{"compound": "Ag2In2SeS3", "space_group": "Pm", "method": "MS0", "volume [Å³/atom]": 26.2}
{"compound": "PdAl2", "space_group": "Fm-3m", "method": "PBEsol", "volume [Å³/atom]": 17.0}
{"compound": "TaZrCN", "space_group": "P63mc", "method": "PBEsol", "volume [Å³/atom]": 11.6}
{"compound": "Na2LaBiTeS3", "space_group": "Pm", "system": "+1% uniaxial strain along [001]", "method": "r2SCAN+rVV10+SOC", "volume [Å³/atom]": 26.6}
{"compound": "AgTaCl6", "space_group": "R-3", "method": "LAK", "volume [Å³/atom]": 25.3}
{"compound": "ilmenite-type LiNbO3", "system": "+2% isotropic strain within the (11-20) plane", "method": "PBEsol", "volume [Å³/atom]": 11.4, "experimental value": "unstrained LiNbO3 (R-3): volume = 11.26 Å³/atom (diffraction)"}
{"compound": "Cu2ZnGeTe3S", "space_group": "Cm", "system": "uniaxial [010] strain of +3.6%", "method": "r2SCAN+rVV10", "volume [Å³/atom]": 24.8}
{"compound": "Cu2HgSiSe4", "space_group": "I-42m", "system": "-1.5% isotropic strain within the (001) plane", "method": "r2SCAN", "volume [Å³/atom]": 22.3}
{"compound": "InGa6As5Sb2", "space_group": "Imm2", "system": "at 1.5 GPa", "method": "PBEsol", "volume [Å³/atom]": 24.5}
{"compound": "LaScO3", "space_group": "P21/m", "method": "r2SCAN", "volume [Å³/atom]": 15.9, "experimental value": "LaScO3 (Pnma): volume = 13.31 Å³/atom (diffraction)"}
{"compound": "V4Pd", "space_group": "Fmmm", "method": "PBEsol", "volume [Å³/atom]": 13.3}
{"compound": "Sc2TiGa", "space_group": "P4/mmm", "method": "r2SCAN", "volume [Å³/atom]": 19.7}
{"compound": "LiMg2GaS4", "space_group": "I-42m", "method": "r2SCAN+D4", "volume [Å³/atom]": 21.2}
{"compound": "Li3ScAs2", "space_group": "P-3m1", "method": "r2SCAN", "volume [Å³/atom]": 16.0}
{"compound": "Cs2HgClBr3", "space_group": "Immm", "system": "-1% biaxial strain in the (100) plane", "method": "PBEsol", "volume [Å³/atom]": 36.8}
{"compound": "famatinite Cu3SbS4", "space_group": "I-42m", "method": "LDA", "volume [Å³/atom]": 18.6, "experimental value": "volume = 19.49 Å³/atom (diffraction)"}
{"compound": "Mg2Zn3O5", "space_group": "I-4m2", "system": "at 1.5 GPa", "method": "rigid-ion Morse (force field)", "volume [Å³/atom]": 11.7}
{"compound": "HgPbS", "space_group": "P3m1", "method": "SCAN+rVV10", "volume [Å³/atom]": 28.0}
{"compound": "Ba2ZnAgN", "space_group": "P4/mmm", "method": "SOGGA", "volume [Å³/atom]": 24.6}
{"compound": "BC8 Si", "system": "at p = 2 GPa", "method": "SG4", "volume [Å³/atom]": 17.3, "experimental value": "Si (Ia-3) at ambient pressure: volume = 18.26 Å³/atom (diffraction)"}
{"compound": "ScZrF6", "space_group": "Fm-3m", "method": "LDA", "volume [Å³/atom]": 16.6}
{"compound": "Y3Sc3PtSi2", "space_group": "P-62m", "method": "r2SCAN", "volume [Å³/atom]": 22.8}
{"compound": "MgP", "space_group": "P-6m2", "method": "PBEsol", "volume [Å³/atom]": 18.4}
{"compound": "Au6TaNbS8", "space_group": "P-4m2", "method": "AM05", "volume [Å³/atom]": 25.3}
{"compound": "Ca2Cu2Ga", "space_group": "C2/m", "method": "r2SCAN", "volume [Å³/atom]": 20.5}
{"compound": "BaCu2O2", "space_group": "I41/amd", "method": "r2SCAN", "volume [Å³/atom]": 16.5, "experimental value": "volume = 16.48 Å³/atom (diffraction)"}
{"compound": "Cd2Zn2S3Te", "space_group": "R3m", "system": "-1% isotropic strain within the (0001) plane", "method": "LDA", "volume [Å³/atom]": 23.1}
{"compound": "CsRb2Cl3", "space_group": "P-3m1", "method": "LDA", "volume [Å³/atom]": 34.2}
{"compound": "delafossite AgInO2", "space_group": "R-3m", "method": "PBEsol", "volume [Å³/atom]": 14.6, "experimental value": "volume = 14.63 Å³/atom (diffraction)"}
{"compound": "CsCuC2", "space_group": "P4/mmm", "method": "r2SCAN", "volume [Å³/atom]": 28.2}
{"compound": "Pt2Zn2Sn", "space_group": "P-3m1", "method": "MS1", "volume [Å³/atom]": 17.4}
{"compound": "CuAu-type CuInS2", "method": "r2SCAN", "volume [Å³/atom]": 21.2, "experimental value": "CuInS2 (I-42d): volume = 21.04 Å³/atom (diffraction)"}